Simulation summary

crystal	symmetry	case	method	calculated bandgap [eV]	expt.
NaTaN<sub>2</sub>	#166	-	GLLB-SC	2.62	-
B<sub>2</sub>AsSb	#160	+0.75% uniaxial strain along [0001]	HSE06@PBE	1.23	-
rock-salt LuS	-	-0.75% biaxial strain in the (001) plane	WC	0.00	-
half-Heusler ScNiBi	-	-	LDA	0.19	-
YP	Fm-3m	-	r²SCAN	0.00	band gap 1.0 eV
Ba<sub>2</sub>N	#166	-2.4% biaxial strain in the (0001) plane	revPBE	0.00	unstrained Ba2N (R-3m): band gap 0 eV (metallic, no gap)
antifluorite Li<sub>2</sub>Se	#225	+1% biaxial strain in the (111) plane	PBE0	4.85	-
Hf<sub>2</sub>Pd	#139	on the lattice of Hf2Cu	PBEsol	0.00	-
SiO2	Cc	-	HSE06@PBE	7.53	SiO2 (amorphous, fused silica): band gap 9.0 eV (298 K)
Ti<sub>2</sub>Ga	#194	-4.5% biaxial strain in the (0001) plane	r²SCAN	0.00	-
GaAl2As3	P3m1	-	PBE	0.95	-
Mg<sub>2</sub>Si	#225	-	GW (G0W0@PBE)	0.59	band gap 0.77 eV (antifluorite, 0 K, indirect)
2H-SnS<sub>2</sub>	-	+1% biaxial strain in the (0001) plane	GW (G0W0@PBE)	1.83	unstrained SnS2 (hexagonal, P-3m1): band gap 2.3 eV
wurtzite BP	#186	+0.8% biaxial strain in the (11-20) plane	LDA	1.01	unstrained BP (zinc blende, F-43m): band gap 2.0 eV
CaCN<sub>2</sub>	#166	-	PBE0@PBE	5.60	-
ZnO	F-43m	at 1.5 GPa	mBJ	2.48	ZnO (zinc blende, F-43m) at ambient pressure: band gap 3.27 eV
NaSnP	P63mc	-	PBEsol	0.55	optical gap 0.95 eV (from a Tauc plot for an indirect gap, at an unstated temperature, by diffuse reflectance)
BeZnS<sub>2</sub>	#160	+1.5% uniaxial strain along [0001], other dimensions held	HSE06@PBE	3.88	-
TaIrCu<sub>2</sub>	#123	-	PBE	0.00	-
cubic AlP	-	+3% biaxial strain in the (001) plane	TPSS	1.36	unstrained AlP (F-43m): band gap 2.5 eV (300 K)
AlRu	#194	-	PBE	0.00	AlRu (Pm-3m): band gap 0 eV (metallic, no gap)
Be2SeS	P-4m2	2 + 2 superlattice	HSE06@PBE	3.56	-
hcp La	P63/mmc	-1.5% biaxial strain in the (10-10) plane	r²SCAN	0.00	unstrained La (fcc, Fm-3m): band gap 0 eV (a metal, no gap)
NbMo2	I4/mmm	-	PBEsol	0.00	-
hexagonal close-packed Y	-	-	PW91	0.00	band gap 0 eV (α, a metal, no gap)
CdTe	#36	-	HSE06@PBE	1.47	CdTe (zinc blende, F-43m): band gap 1.47 eV (298 K)
rock-salt MgSe	-	at 4.5 GPa	PBE	1.92	MgSe (zincblende, F-43m) at ambient pressure: band gap 4.0 eV
Al<sub>2</sub>BP<sub>3</sub>	#156	-2.4% biaxial strain in the (0001) plane	GW (G0W0@PBE)	1.29	-
cubic Ag<sub>2</sub>O	-	at 6 GPa	r2SCANh	1.08	Ag2O (Pn-3m) at ambient pressure: band gap 1.2 eV
MgZn<sub>2</sub>S<sub>3</sub>	#156	-	GW (G0W0@PBE)	3.64	-
LaPd<sub>2</sub>Ga<sub>2</sub>	#139	-	r²SCAN	0.00	-
RbO<sub>3</sub>F	#160	-	r²SCAN	2.68	-